Q: What does r²SCAN0 give for wurtzite-stannite Cu2CdGeS4 in Pmn21?
A: The cell parameter a is 7.705 Å, the cell length b is 6.547 Å and the unit-cell edge length c is 6.293 Å.
Measurements on it find a = 7.692, b = 6.555, c = 6.299 Å (diffraction, on the paper's own axes).

Task: estimate the BLYP result for orthorhombic Ag2CrO4 (remark: it relaxed far from the starting structure).
Answer: cell parameter a 10.703 Å, cell length b 7.114 Å and unit-cell edge length c 5.770 Å
As measured, it has a = 10.063, b = 7.029, c = 5.54 Å (on the paper's own axes).

Q: What does RPBE give for Ba2B10O17 in P-1 (remark: it relaxed far from the starting structure)?
A: The cell parameter a is 6.882 Å, the cell length b is 10.413 Å, the unit-cell edge length c is 10.442 Å, the α is 74.58 °, the lattice angle β is 82.36 ° and the interaxial angle gamma is 71.48 °.

Task: estimate the revPBE+D3 result for Tl3TaS4 in I-43m (remark: D3 may have made this false).
Answer: cell parameter a 7.650 Å
Experimentally, it has a = 7.67 Å (diffraction).

Task: estimate the DFT-LDA result for pyrochlore Cd2Re2O7.
Answer: cell parameter a 10.135 Å
In experiments on it, a = 10.226 Å (cubic pyrochlore, 300 K, powder X-ray diffraction).

Task: estimate the PBE+D3 result for X2 phase Y2SiO5.
Answer: cell parameter a 14.437 Å, cell length b 6.748 Å, unit-cell edge length c 10.417 Å and lattice angle β 122.12 °
In the lab, it shows a = 14.406, b = 6.728, c = 10.421 Å (diffraction, on the paper's own axes).

Task: estimate the DFT-LDA result for Ruddlesden-Popper Sr2TiO4 in I4/mmm.
Answer: cell parameter a 3.831 Å and unit-cell edge length c 12.365 Å
When Sr2TiO4 (I4/mmm) is measured, a = 3.88, c = 12.6 Å (K2NiF4 type, X-ray diffraction).

Q: What does OFR2 give for TmZn in Pm-3m?
A: The cell parameter a is 3.461 Å.
Experiment gives it a = 3.514 Å (diffraction).

Task: estimate the vdW-DF-cx result for hübnerite (MnWO4).
Answer: cell parameter a 4.726 Å, cell length b 5.715 Å, unit-cell edge length c 4.980 Å and lattice angle β 91.08 °
In experiments on it, a = 4.83, b = 5.76, c = 4.994 Å (X-ray diffraction, on the paper's own axes).

Task: estimate the r²SCAN+D4 result for green phase BaTm2CuO5.
Answer: cell parameter a 11.982 Å, cell length b 5.582 Å and unit-cell edge length c 7.021 Å
Experimentally, it has a = 12.095, b = 5.6, c = 7.06 Å (diffraction, on the paper's own axes).

Q: What does rVV10 give for Na2B8O13 in P21/c?
A: The cell parameter a is 8.372 Å, the cell length b is 17.830 Å, the unit-cell edge length c is 6.519 Å and the lattice angle β is 98.09 °.

Q: What does MS2 give for RbClO3 in R3m?
A: The cell parameter a is 6.074 Å and the unit-cell edge length c is 8.258 Å.
In the lab, it shows a = 6.092, c = 8.129 Å (KBrO3 type).